{"compound": "Pt3PdSi2", "space_group": "#21", "method": "PET-MAD-S 1.6 (machine-learned potential)", "remark": "doubtful", "lowest Γ-point phonon frequency excluding acoustic modes (imaginary reported as negative) [1/cm]": 85.30}
{"compound": "Te2Se", "space_group": "P63mc", "system": "at 1.5 GPa", "method": "BEEF-vdW", "lowest Γ-point phonon frequency excluding acoustic modes (imaginary reported as negative) [1/cm]": 23.22}
{"compound": "Au3AsTe4", "space_group": "#121", "method": "r2SCAN", "lowest Γ-point phonon frequency excluding acoustic modes (imaginary reported as negative) [1/cm]": 23.66}
{"compound": "GaGe2Sb", "space_group": "#122", "system": "at 1.5 GPa", "method": "r2SCAN", "lowest Γ-point phonon frequency excluding acoustic modes (imaginary reported as negative) [1/cm]": 62.11}
{"compound": "ScZr2N3", "space_group": "#71", "method": "PET-MAD-S 1.6 (machine-learned potential)", "lowest Γ-point phonon frequency excluding acoustic modes (imaginary reported as negative) [1/cm]": 172.9}
{"compound": "VPd2", "space_group": "Immm", "method": "r2SCAN", "lowest Γ-point phonon frequency excluding acoustic modes (imaginary reported as negative) [1/cm]": 137.2, "electron-phonon coupling strength λ": 0.451, "electron MFP at 300 K [nm]": 5.912}
{"compound": "RuRh4Ti5", "space_group": "P4/mmm", "method": "SevenNet-0 (machine-learned potential)", "remark": "doubtful: it relaxed to a cell whose proportions differ from the given one's by over 8%", "lowest Γ-point phonon frequency excluding acoustic modes (imaginary reported as negative) [1/cm]": 31.43}
{"compound": "ordered InAs0.75Sb0.25", "space_group": "#160", "system": "-1.5% isotropic strain within the (0001) plane", "method": "N12", "lowest Γ-point phonon frequency excluding acoustic modes (imaginary reported as negative) [1/cm]": 31.45}
{"compound": "CoNiZnSi", "space_group": "#216", "method": "PBEsol", "lowest Γ-point phonon frequency excluding acoustic modes (imaginary reported as negative) [1/cm]": 192.0}
{"compound": "ordered AlP0.4As0.6", "space_group": "#160", "method": "PET-MAD-S 1.6 (machine-learned potential)", "lowest Γ-point phonon frequency excluding acoustic modes (imaginary reported as negative) [1/cm]": 55.33, "orientation-averaged phonon thermal conductivity at 300 K [W/m-K]": 56.14, "phonon thermal conductivity perpendicular to the c-axis at 300 K [W/m-K]": 64.98, "c-axis lattice thermal conductivity at 300 K [W/m-K]": 38.45, "κ_l,avg (300 K, no isotope scattering) [W/m-K]": 56.14}
{"compound": "CdHgSTe", "space_group": "#160", "method": "PBEsol", "lowest Γ-point phonon frequency excluding acoustic modes (imaginary reported as negative) [1/cm]": 17.03}
{"compound": "Hf2Ti3NbN6", "space_group": "#164", "method": "PET-MAD-S 1.6 (machine-learned potential)", "lowest Γ-point phonon frequency excluding acoustic modes (imaginary reported as negative) [1/cm]": 78.60}
{"compound": "CsInS2", "space_group": "#166", "method": "PBEsol", "lowest Γ-point phonon frequency excluding acoustic modes (imaginary reported as negative) [1/cm]": 56.07, "average high-frequency dielectric constant": 6.074, "mean long-wavelength refractive index": 2.465, "birefringence Δn (n_e − n_o)": -0.169}
{"compound": "Ti2BP", "space_group": "P63/mmc", "method": "PET-OMAD-S (machine-learned potential)", "lowest Γ-point phonon frequency excluding acoustic modes (imaginary reported as negative) [1/cm]": 157.2}
{"compound": "Ge3Si6C", "space_group": "#8", "system": "uniaxial [001] strain of +1.5%", "method": "r2SCAN", "lowest Γ-point phonon frequency excluding acoustic modes (imaginary reported as negative) [1/cm]": 104.8}
{"compound": "TiCu2Al", "space_group": "#225", "system": "+1.6% isotropic strain within the (001) plane", "method": "HSE06", "lowest Γ-point phonon frequency excluding acoustic modes (imaginary reported as negative) [1/cm]": 143.4}
{"compound": "burnt lime (CaO)", "space_group": "#194", "system": "+0.75% isotropic strain within the (0001) plane", "method": "r2SCAN", "lowest Γ-point phonon frequency excluding acoustic modes (imaginary reported as negative) [1/cm]": 179.4, "average high-frequency dielectric constant": 3.586, "mean long-wavelength refractive index": 1.894, "birefringence Δn (n_e − n_o)": 0.026, "measured": "unstrained CaO (Fm-3m): electronic permittivity = 3.27; unstrained CaO (cubic, Fm-3m): refractive index = 1.838 (at 589 nm, 298 K)"}
{"compound": "LaAuF6", "space_group": "Fm-3m", "method": "SevenNet-l3i5 (machine-learned potential)", "lowest Γ-point phonon frequency excluding acoustic modes (imaginary reported as negative) [1/cm]": -391.9}
{"compound": "Ra2SrBr6", "space_group": "#189", "method": "PET-MAD-S 1.6 (machine-learned potential)", "lowest Γ-point phonon frequency excluding acoustic modes (imaginary reported as negative) [1/cm]": 35.05}
{"compound": "AuMgBi", "space_group": "P3m1", "method": "PBEsol", "lowest Γ-point phonon frequency excluding acoustic modes (imaginary reported as negative) [1/cm]": 41.04}
{"compound": "Sc2InAlN4", "space_group": "#12", "method": "PET-OMat-S (machine-learned potential)", "lowest Γ-point phonon frequency excluding acoustic modes (imaginary reported as negative) [1/cm]": 143.0}
{"compound": "zinc silicon diarsenide (ZnSiAs2)", "space_group": "#160", "system": "at 6 GPa", "method": "PET-OMat-S (machine-learned potential)", "lowest Γ-point phonon frequency excluding acoustic modes (imaginary reported as negative) [1/cm]": 47.40}
{"compound": "HgI2", "space_group": "Cmc21", "method": "rVV10", "lowest Γ-point phonon frequency excluding acoustic modes (imaginary reported as negative) [1/cm]": 12.33}
{"compound": "NiPt3Si8", "space_group": "#221", "method": "LDA", "lowest Γ-point phonon frequency excluding acoustic modes (imaginary reported as negative) [1/cm]": 81.46}